Computed values

DFT (PBE) predicts that TlGaBi2 (space group P4/mmm) (+1.6% uniaxial strain along [100]) has a calculated band gap of 0.0 eV. DFT (PBEsol) predicts that TaWRu3Co3 (space group P4mm) (+1.5% biaxial strain in the (001) plane) has a calculated band gap of 0.0 eV. vdW-DF gives Li2BeSiO4 (space group C2221) (-1.5% biaxial strain in the (001) plane) a calculated band gap of 6.2 eV. Experimentally, SiO2 (P3221) has a band gap of 9.0 eV (quartz, approximate). DFT-LDA predicts that alpha-quartz SiO₂ has a calculated band gap of 6.2 eV. In the lab, BAs (F-43m) shows a band gap of 1.8 eV (approximate value). PW91 gives w-BAs a calculated band gap of 1.2 eV. In the lab, unstrained WSe2 (P63/mmc) shows a band gap of 1.2 eV (indirect). GW (G0W0@PBE) gives 2H-WSe₂ (-1.5% uniaxial strain parallel to [0001]) a calculated band gap of 1.1 eV. Experiment gives HfTiO4 (orthorhombic, Pbcn) an optical gap of 3.42 eV (film, annealed, indirect allowed transition, XPS Hf:Ti 0.38:0.62, optical absorption). HSE06 hybrid DFT predicts that HfTiO₄ (space group I4̄m2, tetragonal) ((001) biaxial strain, ε = -2.4%) has a calculated band gap of 4.0 eV. HSE06@PBE gives In₂GaAl₃P₆ (space group Cm, monoclinic) a calculated band gap of 2.1 eV. RPBE predicts that NaLiI₆O₁₆ (space group P4̄, tetragonal) ((100) biaxial strain, ε = -1.6%) (remark: doubtful: the cells may differ in a second way, such as a distortion that only some of them made, so their differences needn't come from the stated change) has a calculated band gap of 2.9 eV. DFT (PBE) predicts that NbW₂Mo₂ (space group Cm, monoclinic) ((001) biaxial strain, ε = +2.4%) has a calculated band gap of 0.0 eV. HSE06@PBE gives Ba₂SnGeF₈ (space group P4mm, tetragonal) a calculated band gap of 4.5 eV. HSE06@PBE gives Li₂SO₃ (space group Cc, monoclinic) a calculated band gap of 6.3 eV. HSE06 hybrid DFT predicts that PbSnI₄ (space group R3̄m, rhombohedral) has a calculated band gap of 2.6 eV. r2SCAN meta-GGA gives TiGeO₄ (space group F4̄3m, cubic) a calculated band gap of 4.7 eV. DFT (PBEsol) gives Sn₂Si₃Ge₅ (space group R3m, rhombohedral) a calculated band gap of 0.0 eV. HSE06 hybrid DFT gives LiGdSe₂ (space group R3̄m, rhombohedral) a calculated band gap of 1.8 eV. PBE+D3(BJ) predicts that an atomically thin sheet of Mo₂SeTe₃ (in-plane strain: +1.5%, biaxial) has a calculated band gap of 0.0 eV. Experiment gives unstrained Sn (α, Fd-3m) a band gap of 0.0 eV (300 K). LAK predicts that Sn (space group P4/nmm, tetragonal) (+2% uniaxial strain parallel to [001]) (remark: doubtful: it relaxed to a cell whose proportions differ from the given one's by over 8%) has a calculated band gap of 0.0 eV. DFT (PBEsol) predicts that Ni2Cu3 (space group C2/m) (-1% biaxial strain in the (001) plane) has a calculated band gap of 0.0 eV. HSEsol predicts that Cr2HfZrN4 (space group Cmmm) (-4.5% biaxial strain in the (001) plane) has a calculated band gap of 0.0 eV. DFT (PBEsol) gives InAlPSb (space group Pmm2, orthorhombic) (-1.2% uniaxial strain parallel to [001]) a calculated band gap of 0.3 eV. HSE06 hybrid DFT gives In4B2P3Sb3 (space group P3m1) (remark: doubtful: the step to a band edge, which was taken from another method's bands, may not hold here) a calculated band gap of 0.0 eV. When FeIn2S4 (alloy, Fd-3m) is measured, the band gap is 1.38 eV (300 K, optical transmission). DFT (PBE) gives spinel FeIn₂S₄ a calculated band gap of 0.0 eV. DFT (PBEsol) gives TaNbP₂ (space group Imm2, orthorhombic) ((001) biaxial strain, ε = +1%) a calculated band gap of 0.0 eV. rVV10 predicts that VCl2 (space group C2/m) has a calculated band gap of 1.4 eV. DFT (PBE) gives Mo₂Ir (space group Fm3̄m, cubic) (lattice parameters set to Mo₂Co values) a calculated band gap of 0.0 eV. rev-vdW-DF2 gives CdZnO2 (space group P3m1) a calculated band gap of 0.0 eV. In experiments on LiBO2 (P21/c) at ambient pressure, the optical gap is 7.56 eV (vacuum-UV transmission cutoff). PW91 predicts that monoclinic LiBO₂ (at a pressure of 4 GPa) has a calculated band gap of 6.0 eV. When CuAu3 (Pm-3m) is measured, the band gap is 0 eV (ordered L1_2, metallic, no gap). DFT-LDA gives CuAu₃ (space group Pm3̄m, cubic) a calculated band gap of 0.0 eV. DFT-LDA predicts that Li₂SiO₃ (space group Cmc2₁, orthorhombic) ((100) biaxial strain, ε = -1.6%) has a calculated band gap of 5.5 eV. Measurements on unstrained BN (hexagonal, P63/mmc) find a band gap of 5.9 eV. GFN1-xTB (tight binding) gives w-BN (-2.4% uniaxial strain parallel to [11̄00]) a calculated band gap of 9.4 eV. PW91 predicts that Pb5STe4 (space group I4/mmm) (+3.38% shear strain between [001] and [100]) has a calculated band gap of 0.3 eV.